Simulation summary

TiNi2Al in Fm-3m, no. 225, Al(Ni)^× defect, 32 atoms/cell by r2SCAN meta-GGA => average DOS within approximately ±0.4 eV of the Fermi level 0.688 states/eV per atom
LaLuTa2O8 in C2, no. 5, Hf(Ta) defect (site 1 of 2), 1 out of 4 by SevenNet-0 (machine-learned potential) => substitution energy 0.4 eV
ordered Hf0.5Ti0.5O2 in P-42_1m, no. 113 by DFT (PBEsol) => average volume per atom 11 Å³ per atom
ferroelectric lithium metaniobate by DFT-LDA => average volume per atom 10 Å³ per atom [measured: volume 10.55 Å³/atom (diffraction)]
ordered Sn0.2Si0.8C in P3m1, no. 156, V(Sn)^× defect, 40-atom supercell, elemental reference states by revPBE+D3(BJ) (remark: doubtful: it includes the strain energy of another functional's geometry) => formation energy 4.1 eV
Ti2CuAl in P4/mmm, no. 123 by PET-MAD-S 1.6 (machine-learned potential) => Hill-averaged shear modulus G_H 62.42 GPa, Hill Young's modulus E_H 159.1 GPa, elastic tensor component C11 179.5 GPa, elastic tensor component C12 73.68 GPa, elastic tensor component C13 92.97 GPa, elastic tensor component C33 183.1 GPa
ordered W0.25Mo0.75S2 in Pmm2, no. 25, Cr(Mo) defect (site 3 of 3), 1 out of 6 by PET-OMat-S+D3(BJ) (machine-learned potential) => substitution energy 0.7 eV
Ru2CoSn in Fm-3m, no. 225 by DFT (PBE) => net magnetic moment μ 0.7 μB/atom
GaAlP2 in P-4m2, neutral P-on-Al antisite, 32-atom cell, from the pure elements by MACE-MPA-0+D3(BJ) (machine-learned potential) => formation energy 2.5 eV
ordered Cd2Sn0.5Si0.5O4 in F-43m, no. 216 by SevenNet-l3i5 (machine-learned potential) => aggregate shear-wave velocity V_S 2.252 km/s, elastic-constant Debye temperature T_D 318.8 K
N-phase sodium metaniobate, (11-20) surface plane, 8.2-Å-thick slab by DFT (PBEsol) => surface energy σ 1.1 J/m^2
TiGeSi in Fdd2, no. 43, (010) surface plane, 8.6-Å-thick slab by vdW-DF-cx (remark: doubtful: it includes the strain energy of another functional's geometry) => surface energy σ 2.1 J/m^2
MoTe2, sheet by DFT (PBEsol) => EA 3.7 eV
NbVO5 in Cc, no. 9, v(O)^× defect (site 1 of 5), 28 atoms/cell by PBE+U (remark: doubtful) => total spin moment m_s of the cell 2 μB, maximum spin magnetic moment on a single atom 1.057 μB
ordered ZrSn0.5Ge0.5O4 in I-42m, no. 121 by MACE-MPA-0 (machine-learned potential) => elastic tensor component C44 40.87 GPa, highest zone-center phonon frequency of the computed cell 700.0 1/cm, polycrystalline Poisson's ratio ν (Hill average) 0.353, polycrystalline P-wave velocity 6.910 km/s, aggregate shear-wave velocity V_S 3.289 km/s, elastic-constant Debye temperature T_D 491.3 K
wurtzite gallium monophosphide in P6_3mc, no. 186 by DFT (PBE) (remark: doubtful) => average high-frequency dielectric constant 10.35, orientationally averaged refractive index in the long-wavelength limit 3.217 [measured: GaP (F-43m): electronic permittivity 9.11 (300 K); GaP (sphalerite, F-43m): refractive index 3.37]